Calculated properties

Crystal; Space group; System; measured; Functional; Remark; Result
ordered Sc0.2Ga0.8N; #36; -; -; DFT-r2SCAN; -; net spin moment 0.00 μ_B/atom
RuSiO5; #12; -; -; r²SCAN+U; -; average volume per atom 14.4 Å³/atom
K2Na2VMo3O12; #99; spin polarisation off; -; DFT-r2SCAN; -; average volume per atom 11.5 Å³/atom
Y2CoNi; #109; -; -; DFT-r2SCAN; -; "maximum local magnetic moment 1.52 μ_B; magnetic polarization J 0.00 T; magnitude of the spin polarization at the Fermi level 0.00 %; magnetic energy difference ΔE = E_other − EFM (lowest-energy other order) -19 meV per magnetic atom"
Ti3MoN5; #2; -; -; DFT-r2SCAN; -; average volume per atom 9.8 Å³/atom
Pd2O(SO4); C2/m; -; -; r²SCAN+rVV10; -; formation energy per atom -0.96 eV atom⁻¹
Sc3InSe4; Pm; -; -; r²SCAN+rVV10; -; "ρ 4.88 g/cm^3; decomposition energy (negative if stable) 92 meV atom⁻¹; atomization energy per atom 4.90 eV atom⁻¹; density of states at the Fermi level 0.24 per eV per atom"
Ti2NbTc; #225; (331) surface plane; -; DFT-r2SCAN; -; electron work function 3.87 eV
ZnP4; P21/c; -; -; DFT-HSE06; -; calculated min. direct gap 0.85 eV
CuCr2O6; #136; -; -; r²SCAN+U+rVV10; -; formation energy per atom -1.48 eV atom⁻¹
DyNiPtO4; Pnma; -; -; r²SCAN+U; "4f moments left out; the magnetic order is undecided"; net spin moment 0.43 μ_B/atom
SiO2; #166; spin polarisation off; "SiO2 (hexagonal quartz-like): density = 2.65 g/cm³; SiO2 (α-quartz, P3121): cohesive energy = 6.3861 eV per atom (0 K)"; r²SCAN+rVV10; -; "ρ 2.30 g/cm^3; atomization energy per atom 6.52 eV atom⁻¹"
Ag(BF4)F; #85; -; -; DFT-r2SCAN; -; incompressibility 36 GPa
Ti3NbFe6Sb4; #35; (010) surface plane; -; DFT-r2SCAN; -; surface formation energy 1.47 J m-2
beta-SeO2; -; -; -; DFT-HSE06; -; calculated min. direct gap 5.45 eV
Mg3Ti3O8; #12; -; -; r²SCAN+U; -; average volume per atom 10.6 Å³/atom
GaMoO3; #194; -; -; r²SCAN+U; -; "ρ 6.33 g/cm^3; decomposition energy (negative if stable) -7 meV atom⁻¹"
HfNi3B2; #191; -; -; DFT-r2SCAN; -; "maximum local magnetic moment 0.24 μ_B; magnetic polarization J 0.21 T; magnitude of the spin polarization at the Fermi level 19 %; magnetic energy difference ΔE = E_other − EFM (lowest-energy other order) 10 meV per magnetic atom"
NiMnTi2N4; #123; -; -; DFT-r2SCAN; -; average volume per atom 9.2 Å³/atom
Zn2V2O7; #2; -; -; DFT-HSE06; -; calculated band-gap energy 4.17 eV
ceria (CeO2); Fm-3m; -; -; DFT-r2SCAN; -; net spin moment 0.00 μ_B/atom
Pt3Hg2Se2; #199; -; -; DFT-r2SCAN; -; calculated band-gap energy 0.00 eV
NaF; #216; -; "NaF (Fm-3m): cohesive energy = 182 kcal/mol, or 3.95 eV per atom (six-coordinate structure); NaF (villiaumite, cubic, Fm-3m): density = 2.79 g/cm³"; DFT-r2SCAN; -; "ρ 2.15 g/cm^3; atomization energy per atom 3.79 eV atom⁻¹"
BaCu2S2; P21/c; -; BaCu2S2 (Pnma): volume = 19.51 Å³/atom (diffraction); DFT-r2SCAN; -; average volume per atom 21.3 Å³/atom
ScSbO4; #13; -; -; DFT-r2SCAN; -; average volume per atom 11.7 Å³/atom
Ba2Sr2BeO5; #12; -; -; DFT-r2SCAN; -; "ρ 5.48 g/cm^3; decomposition energy (negative if stable) 49 meV atom⁻¹; atomization energy per atom 5.43 eV atom⁻¹"
MgNi3P2; Pmmn; -; -; DFT-r2SCAN; -; incompressibility 159 GPa
NiV2O5; #15; -; -; r²SCAN+U; -; "shear elastic modulus 67 GPa; Young's modulus 174 GPa"
Fe5GaGe2; I4/mmm; -; -; DFT-r2SCAN; -; "maximum local magnetic moment 2.80 μ_B; magnetic polarization J 1.52 T; magnitude of the spin polarization at the Fermi level 40 %; magnetic energy difference ΔE = E_other − EFM (lowest-energy other order) 64.1 meV per magnetic atom"
Fe3Al8; #15; -; -; r²SCAN+DMFT at 600 K with a fixed double counting, paramagnetic; -; "gap in the paramagnetic DMFT spectral function 0.0 eV; DMFT mass enhancement 1.24; Sommerfeld coefficient γ per formula unit from DMFT 7.3 mJ/(mol K²); maximum DMFT instantaneous local moment √⟨m_z²⟩ 1.62 μ_B; largest persistent on-site moment along one axis in the paramagnetic DMFT solution 0.15 μ_B"
TlSb; #216; -; -; r²SCAN+rVV10; -; "ρ 7.37 g/cm^3; atomization energy per atom 2.44 eV atom⁻¹; density of states at the Fermi level 0.07 per eV per atom"
Ba2LuO3(O2); #31; -; -; DFT-r2SCAN; the magnetic order is undecided; net spin moment 0.12 μ_B/atom